DFT results

formula, symmetry, system, experiment, theory, average volume per atom [Å^3/atom]
Mn5V4O12, C2/c, -, -, r2SCAN+U, 11.1
defect chalcopyrite CdIn2Te4, I-4, -, volume 34.10 Å³/atom (diffraction), HSEsol, 34.6
LuNiSn2, C2/m, NSP calculation, -, r²SCAN, 21.6
vanadium hemicarbide, P-3m1, -, V2C (Pbcn): volume 10.99 Å³/atom (diffraction), r²SCAN, 10.8
Lu2Co3Al, R-3m, -, -, r²SCAN, 15.7
SrCa2Sb2, P-3m1, -, -, r2SCAN+rVV10, 35.9
ThB2C2, P4/mbm, -, -, r²SCAN, 11.1
cesium hexaiodostannate(IV), Fm-3m, -, "volume 43.67 Å³/atom (293 K, diffraction)", r2SCAN+rVV10, 43.5
BeSiP2, I-42d, -, -, r²SCAN, 16.7
sodium rhenate(VII), I41/a, -, -, r²SCAN, 13.8
KCo2Se3, P21/m, -, -, r²SCAN, 22.0
Rh2FeGa, I4/mmm, -, -, r²SCAN, 13.4
Sc2TiO5, Cmc21, -, -, r²SCAN, 12.5
rubidium niobate, R3m, NSP calculation, RbNbO3 (P-1): volume 17.27 Å³/atom (diffraction), r²SCAN, 13.7
DyIrGe2, Immm, -, -, r2SCAN+rVV10, 18.6
half-Heusler MgCuSb, F-43m, -, volume 19.55 Å³/atom (diffraction), r2SCAN+rVV10, 19.5